vesignieite (BaH2Cu3V2O10) (C2/m)
functional: DFT (PBEsol)
remark: not the ground state
D(E) averaged from about 0.4 eV below to about 0.4 eV above EF: 0.260 states/eV per atom
spin polarisation near the Fermi level: -44.43 %
largest atomic spin magnetic moment: 0.628 μ_B

Bi4Ag3PdBa2 (P-4m2), Mg substituting for Ag (Mg_Ag) (4-fold site), dopant: Mg, 8.33%
functional: r2SCAN meta-GGA
remark: doubtful
D(E) averaged from about 0.4 eV below to about 0.4 eV above EF: 0.414 states/eV per atom

Cr3Hf (C2/m)
functional: DFT (PBEsol)
D(E) averaged from about 0.4 eV below to about 0.4 eV above EF: 0.810 states/eV per atom

delta-Pd2Al3 (P-3m1)
functional: DFT-LDA
D(E) averaged from about 0.4 eV below to about 0.4 eV above EF: 0.232 states/eV per atom

Mo2Ta2SSe7 (Pm), Te substituting for Se (Te_Se) (site 4 of 7), 1/14 substitution
functional: rVV10
D(E) averaged from about 0.4 eV below to about 0.4 eV above EF: 0.577 states/eV per atom

Au4Pd2Ti (C2/m), W substituting for Ti (W_Ti), 1/4 substitution
functional: r2SCAN+D3(BJ)-ATM
D(E) averaged from about 0.4 eV below to about 0.4 eV above EF: 0.425 states/eV per atom

NiAl3 (Pnma), Si substituting for Ni, 1 in 8
functional: BEEF-vdW
D(E) averaged from about 0.4 eV below to about 0.4 eV above EF: 0.275 states/eV per atom

Zr3PtNiAuZn3 (P3)
functional: SCAN+rVV10
D(E) averaged from about 0.4 eV below to about 0.4 eV above EF: 0.548 states/eV per atom

A15 AuV3, Hf substituting for vanadium (Hf_V), 1/24 substitution
functional: DFT (PBEsol)
D(E) averaged from about 0.4 eV below to about 0.4 eV above EF: 1.355 states/eV per atom
spin polarisation near the Fermi level: 1.90 %
largest atomic spin magnetic moment: 0.203 μ_B

AlCu3La2 (P63/mmc)
functional: HSE06 hybrid DFT
D(E) averaged from about 0.4 eV below to about 0.4 eV above EF: 0.379 states/eV per atom

Al5Ag3 (P2/m), neutral antisite Ag on the Al sublattice (Ag_Al) (next to 4 Ag and 8 Al), calculated in a cell of 32 atoms
functional: DFT (PBEsol)
D(E) averaged from about 0.4 eV below to about 0.4 eV above EF: 0.314 states/eV per atom

LaPdP (P63/mmc), Ag substituting for Pd, 1 in 8
functional: DFT (PBEsol)
remark: doubtful
D(E) averaged from about 0.4 eV below to about 0.4 eV above EF: 0.544 states/eV per atom

Al2CuNi2Ti (Amm2), neutral B interstitial (B_i), calculated in a cell of 24 atoms
functional: DFT (PBEsol)
D(E) averaged from about 0.4 eV below to about 0.4 eV above EF: 0.610 states/eV per atom

Fe2Si (P-62m), Os substituting for Fe (Os_Fe) (13-fold site), 1/18 substitution
functional: DFT (PBEsol)
remark: doubtful: it relaxed to a cell whose proportions differ from the given one's by over 8%
D(E) averaged from about 0.4 eV below to about 0.4 eV above EF: 0.894 states/eV per atom
spin polarisation near the Fermi level: -28.51 %
net spin magnetic moment per cell: 29.73 μ_B
largest atomic spin magnetic moment: 2.171 μ_B

Mn3Ga (P21/m)
functional: DFT (PBEsol)
remark: doubtful
D(E) averaged from about 0.4 eV below to about 0.4 eV above EF: 1.018 states/eV per atom
spin polarisation near the Fermi level: 0.17 %
largest atomic spin magnetic moment: 2.197 μ_B
expt.: Mn3Ga (I4/mmm): ordered moment = 2 μB (powder, for Mn, neutron diffraction)

RhCaSi (P4/nmm), In substituting for Si (In_Si), 1/8 substitution
functional: BEEF-vdW
D(E) averaged from about 0.4 eV below to about 0.4 eV above EF: 0.536 states/eV per atom

In2PdRh3Y2 (P3m1), neutral antisite In on the Y sublattice (In_Y) (next to 6 In, 3 Pd and 5 Rh), calculated in a cell of 32 atoms
functional: DFT (PBEsol)
D(E) averaged from about 0.4 eV below to about 0.4 eV above EF: 0.613 states/eV per atom

PtSeTe (P3m1), neutral Se vacancy (site 2 of 4), 36-atom cell
functional: WC
D(E) averaged from about 0.4 eV below to about 0.4 eV above EF: 0.398 states/eV per atom

GaMg2Ba2 (P-1)
functional: optB88-vdW
D(E) averaged from about 0.4 eV below to about 0.4 eV above EF: 0.675 states/eV per atom

Al2GaPdRh2Hf3 (Cm)
functional: r2SCAN meta-GGA
D(E) averaged from about 0.4 eV below to about 0.4 eV above EF: 0.431 states/eV per atom

ordered WGe0.5Si1.5 (P21/m)
functional: r2SCAN+SOC
D(E) averaged from about 0.4 eV below to about 0.4 eV above EF: 0.128 states/eV per atom

PdPt2Ti2 (P4/mbm), Ni substituting for Pt (Ni_Pt), 1/12 substitution
functional: HSEsol
D(E) averaged from about 0.4 eV below to about 0.4 eV above EF: 0.369 states/eV per atom

L12 AlPt3, Rh substituting for Al (Rh_Al), 1/8 substitution
functional: DFT (PBEsol)
D(E) averaged from about 0.4 eV below to about 0.4 eV above EF: 0.784 states/eV per atom

HfNi4Al3 (P4/mmm)
functional: HSE12s
D(E) averaged from about 0.4 eV below to about 0.4 eV above EF: 0.365 states/eV per atom